1. HfZrN$_{2}$ (hafnium zirconium nitride) in P4/nmm, no. 129, $\mathrm{Sn_{Hf}}$ (site 1 of 2), 25% Sn: DFT (PBE) D(E) averaged from about 0.4 eV below to about 0.4 eV above E$_{F}$ 0.276 states/eV per atom
2. FeSe (iron selenide) in P4/nmm, no. 129, atomically thin sheet, 1 layer: DFT (r2SCAN) (remark: doubtful) work function φ 4.5 eV; vs expt.: FeSe (P4/nmm): work function = 5.05 eV (on the (001) face, by laser photoemission, on a cleaved crystal)
3. Ta$_{2}$O$_{5}$ (tantalum pentoxide) in Pmmn, no. 59, $\mathrm{N_{O}}$ (site 3 of 3), 10% N: DFT (LDA) (remark: doubtful) calculated width of the largest electronic gap close to E$_{F}$ 1.514 eV; vs expt.: undoped Ta2O5 (phase not stated): band gap = 3.85 eV (crystalline)
4. In$_{3}$GaP$_{4}$ (indium gallium phosphide) in P$\bar{4}$3m, no. 215: DFT (PBE) shear sound speed (polycrystalline) 2.790 km s⁻¹, Debye temperature from elastic wave velocities 316.2 K